When rhombohedral Co2CrSb2Ti in R3m is calculated with vdW-DF, the net magnetization is 0.33 μB/atom.
When monoclinic B4ReTc in C2/m is calculated with MACE-MPA-0 (machine-learned potential), the B0 is 297 GPa.
We ran PET-MAD-S 1.6 (machine-learned potential) on orthorhombic AlCuGa in Fmmm and found that its modulus of rigidity (Hill average) is 26.66 GPa and its E_VRH is 73.79 GPa.
We ran EAM (force field) on TaW4 in C2/m (-1.2% biaxial strain in the (001) plane) and found that its energy relative to the unstrained structure is 7.549 meV atom⁻¹ and its average in-plane stress (tensile positive) is -6.282 GPa.
We ran vdW-DF on trigonal zirconium oxide sulfide in P3m1 and found that its average volume per atom is 18.9 Å3/atom. Measurements on ZrOS (P213) find a volume of 15.40 Å³/atom (diffraction).
We ran revPBE on tetragonal PdSiW in I4mm (on the lattice of WGeSi) and found that its density of states within about 0.2 eV of the Fermi energy is 0.874 states/eV per atom and its Fermi velocity averaged over the Fermi surface is 4.165 10⁵ m/s.
We ran DFT-LDA on cubic argentous fluoride in Fm-3m (on the lattice of NaF) and found that its Fermi velocity averaged over the Fermi surface is 2.380 10⁵ m/s.
When trigonal Al2InSb3 in P3m1 is calculated with hybrid DFT (HSE06), the computed Eg is 1.47 eV.
When trigonal CdSeTeZn in P3m1 (+0.8% uniaxial strain along [11-20]) is calculated with SevenNet-0 (machine-learned potential), the average volume per atom is 29.8 Å3/atom.
When CdSn2ZnO4 in Imm2 is calculated with rev-vdW-DF2 (remark: doubtful), the hole effective mass mh* harmonically averaged over directions is 0.781 m₀.
We ran DFT (PBEsol) on rhombohedral ordered Zr0.8Ti0.2N in R-3m and found that its average volume per atom is 11.3 Å3/atom.
When trigonal ordered Mg0.5Cd0.5Se in P3m1 is calculated with DFT (PBE) (remark: doubtful), the static dielectric constant κ is 9.0.
When Cs2Pb2Br3I3 in Pmmm (at 1 GPa) is calculated with SevenNet-0 (machine-learned potential), the average volume per atom is 45.6 Å3/atom.
When a sheet of GaHO2 (on the lattice of AuHO2) is calculated with HSEsol, the computed Eg is 3.35 eV.
We ran DFT (PBEsol) on orthorhombic AlGa2InSb4 in Pmm2 (-1.5% biaxial strain in the (100) plane) and found that its energy relative to the unstrained structure is 4.533 meV atom⁻¹ and its average in-plane stress (tensile positive) is -1.576 GPa.
We ran DFT (PBEsol) on tetragonal MnO6Sr2Ti in P4/mmm (+1.6% biaxial strain in the (001) plane, other dimensions held) (remark: not the ground state; doubtful) and found that its density of states within about 0.2 eV of the Fermi energy is 0.108 states/eV per atom and its spin polarization P close to the Fermi level is 92.97 %.